## ScSb (scandium antimonide) (space group Pm-3m)
DFT-r2SCAN results
mean atomic volume: 23.7 A^3/atom
expt.: ScSb (Fm-3m): volume 25.05 Å³/atom (diffraction)